ordered HgSe0.4Te0.6 (Imm2), (100) face, 4.6 Å film | revPBE+D3 | ionization potential 5.11 eV
tetragonal gamma-lithium metaaluminate, (001) face, 9.4 Å film | HSE06@PBE | ionization potential 7.65 eV
BeZn2S2Te (Imm2), (010) surface, 3.9 Å film | DFT (r2SCAN) | ionization potential 4.87 eV
zinc-blende gallium(III) arsenide, (110) face, 16.3 Å film | HSE06@PBE | ionization potential 5.24 eV [lab value: ionisation energy = 5.4 eV (single crystal, (110) face, cleaved surface, photoelectric yield spectra)]
ZrSnF6 (P2/c), 2D sheet, 1 layer | DFT (LDA) | ionization potential 7.15 eV
cadmium(II) chloride (R-3m), 2D sheet, 1 layer | PBEsol+D3 | ionization potential 7.92 eV
rock-salt magnesium selenide (Fm-3m), (110) face, 7.8 Å film | vdW-DF | ionization potential 5.18 eV
monoclinic hafnium dioxide (P21/c), (001) face, 13.2 Å film | r2SCAN+SOC | ionization potential 7.38 eV
AlInZnO4 (R3m), (11-20) face, 4.9 Å film | HSE03 | ionization potential 6.45 eV
Cd3SSeTe (Cm), (010) surface, 8.8 Å film | DFT (PBE) | ionization potential 5.66 eV
chalcopyrite-type zinc tin phosphide, (110) face, 6.0 Å film | DFT (PBEsol) | ionization potential 5.19 eV [lab value: ZnSnP2 (I-42d): ionisation energy = 5.2 eV]
ordered Sn0.25Si0.75 (C2/m), (100) face, 6.6 Å film, hydrogen-capped | LAK | ionization potential 4.96 eV
β-germanium(IV) nitride (P63/m), (0001) face, 7.8 Å film | DFT (PBE) | ionization potential 5.93 eV
InKTe2 (I4/mcm), (101) face, 5.7 Å film | AM05 | ionization potential 4.30 eV
InAs, (110) film, about 9 Å thick, with N for the outermost As | DFT (PBE) | ionization potential 4.73 eV
β-NbNO, (010) face, 10.0 Å film | HSE06@PBE | ionization potential 3.84 eV
ordered Mg0.5Zn0.5Se (R3m), (11-20) face, 6.1 Å film | DFT (PBEsol) | ionization potential 5.83 eV
ordered HfS1.5Se0.5 (Cm), 2D sheet, 2 layers | rVV10 | ionization potential 6.13 eV
Ca3H2I4 (I4/mmm), (100) surface, 17.9 Å film | DFT (r2SCAN) | ionization potential 6.51 eV
ordered ZnS0.75Se0.25 (Cm), (010) face, 9.8 Å film | DFT (LDA) | ionization potential 6.21 eV
ZnHgCdTe3 (Imm2), (100) face, 4.5 Å film | DFT (r2SCAN) | ionization potential 5.37 eV
Zr2Hf3S9Se (Cm), 2D sheet, 1 layer | r2SCAN+D3(BJ) | ionization potential 6.53 eV
CaSr2F6 (P-3m1), (11-20) face, 7.9 Å film | HSE06@PBE | ionization potential 8.39 eV
ordered HgSe0.5Te0.5 (Pmc21), (010) face, 7.7 Å film | hybrid DFT (HSE06) | ionization potential 5.33 eV
Ge5Si (P3m1), (11-20) face, 4.0 Å film, hydrogen-capped | DFT (PBEsol) | ionization potential 4.95 eV
hexagonal Na3Sb (P63/mmc), (10-11) surface, 8.3 Å film | revTPSS | ionization potential 2.71 eV [lab value: Na3Sb (P63/mmc): ionisation energy = 3.1 eV (film, photoelectric threshold energy, photoemission threshold)]
wurtzite magnesia (P63mc), (11-20) face, 9.9 Å film | DFT (PBEsol) | ionization potential 5.70 eV [lab value: MgO (Fm-3m): ionisation energy = 6.7 eV (MIES)]
Sn2Ge2Se3S, sheet | PBE0@PBE (remark: doubtful) | ionization potential 5.25 eV
Tl3Cl2I (P-6m2), (11-20) face, 4.6 Å film | DFT (LDA) | ionization potential 5.66 eV
MoWS3Se (Pm), 2D sheet, 1 layer | optB86b-vdW (remark: doubtful) | ionization potential 6.00 eV
SnPbSeS, 2D sheet | PW91 (remark: doubtful) | ionization potential 3.92 eV
ordered In0.5Ga0.5S (R3m), 2D sheet, 2 layers | r2SCAN+rVV10 (remark: doubtful) | ionization potential 5.91 eV